C2H6Zn (P21/c): theory against experiment

Volume
- calculated, r2SCAN+D3(BJ): 9.257 Å³/atom
- calculated, PET-MAD-S 1.6+D3(BJ) (machine-learned potential): 9.417 Å³/atom
- calculated, PET-OMAD-S+D3(BJ) (machine-learned potential): 8.624 Å³/atom
- calculated, rVV10: 9.589 Å³/atom
- calculated, CHGNet 0.3.0+D3(BJ) (machine-learned potential): 8.877 Å³/atom
- calculated, vdW-DF3-opt2: 9.39 Å³/atom
- calculated, r2SCAN+rVV10: 9.174 Å³/atom
- calculated, HSE06+D3(BJ): 9.727 Å³/atom
- calculated, HSE06+D3: 9.969 Å³/atom
- experiment: 10.61 Å³/atom (150 K, diffraction)